Simulation summary

According to r²SCAN, La2YMgCo (P4/mmm) has a modulus of rigidity (G) of 18.6 GPa, a Young's modulus (Y) of 48.8 GPa, a Poisson ratio (ν) of 0.31, a ρ of 4.95 g/cm³, a K of 42.8 GPa and a universal elastic anisotropy index of 0.04.

According to r²SCAN, Sc2PTe (R-3m) has a modulus of rigidity (G) of 56.8 GPa, a Young's modulus (Y) of 139 GPa, a Poisson ratio (ν) of 0.22, a ρ of 4.71 g/cm³, a K of 83.7 GPa and a universal elastic anisotropy index of 0.35.

According to r²SCAN, Tm2Ni21B6 (Fm-3m) has a modulus of rigidity (G) of 87.0 GPa, a Young's modulus (Y) of 231 GPa, a Poisson ratio (ν) of 0.33, a ρ of 9.27 g/cm³, a K of 222 GPa and a universal elastic anisotropy index of 0.02.

At the r2SCAN+rVV10 level, C12H2AgBr2N4 (P-1) shows a modulus of rigidity (G) of 9.8 GPa, a Young's modulus (Y) of 25.1 GPa, a Poisson ratio (ν) of 0.29, a ρ of 2.80 g/cm³, a K of 15.8 GPa and a universal elastic anisotropy index of 4.2.

According to r²SCAN, LaNi4Al (Cmmm) has a modulus of rigidity (G) of 58.1 GPa, a Young's modulus (Y) of 152 GPa, a Poisson ratio (ν) of 0.31, a ρ of 7.57 g/cm³, a K of 134 GPa and a universal elastic anisotropy index of 0.42. Experimentally, LaNi4Al (alloy, P6/mmm) has a shear modulus of 56.82 GPa (0 K, resonant ultrasound) and a bulk modulus of 129.2 GPa (0 K, resonant ultrasound). Experimentally, LaNi4Al (alloy, P6/mmm) has a Poisson's ratio of 0.31 (ultrasound).

According to r²SCAN, ScTa3Fe8 (R3m) has a modulus of rigidity (G) of 99.8 GPa, a Young's modulus (Y) of 252 GPa, a Poisson ratio (ν) of 0.26, a ρ of 10.5 g/cm³, a K of 176 GPa and a universal elastic anisotropy index of 0.15.

According to r²SCAN, LaIr2GeAs (P4/nmm) has a modulus of rigidity (G) of 68.8 GPa, a Young's modulus (Y) of 181 GPa, a Poisson ratio (ν) of 0.31, a ρ of 11.9 g/cm³, a K of 162 GPa and a universal elastic anisotropy index of 0.03.

According to r²SCAN, Ga3AlN4 (Pm) has a modulus of rigidity (G) of 118 GPa, a Young's modulus (Y) of 296 GPa, a Poisson ratio (ν) of 0.25, a ρ of 5.45 g/cm³, a K of 201 GPa and a universal elastic anisotropy index of 0.12.

At the r²SCAN level, Sr2ZnGe3 (P63/mmc) shows a modulus of rigidity (G) of 35.8 GPa, a Young's modulus (Y) of 87.3 GPa, a Poisson ratio (ν) of 0.22, a ρ of 5.11 g/cm³, a K of 50.4 GPa and a universal elastic anisotropy index of 0.16.

At the r²SCAN level, Sc4MgIr2Ga (R-3m) shows a modulus of rigidity (G) of 44.1 GPa, a Young's modulus (Y) of 118 GPa, a Poisson ratio (ν) of 0.33, a ρ of 7.58 g/cm³, a K of 118 GPa and a universal elastic anisotropy index of 0.19.

At the r²SCAN level, Mo3Mn3C (Fd-3m) shows a modulus of rigidity (G) of 125 GPa, a Young's modulus (Y) of 305 GPa, a Poisson ratio (ν) of 0.22, a ρ of 8.52 g/cm³, a K of 182 GPa and a universal elastic anisotropy index of 0.01.

At the r2SCAN+U level, ZnMnSnO4 (P4122) shows a modulus of rigidity (G) of 62.2 GPa, a Young's modulus (Y) of 165 GPa, a Poisson ratio (ν) of 0.32, a ρ of 5.97 g/cm³, a K of 154 GPa and a universal elastic anisotropy index of 0.27.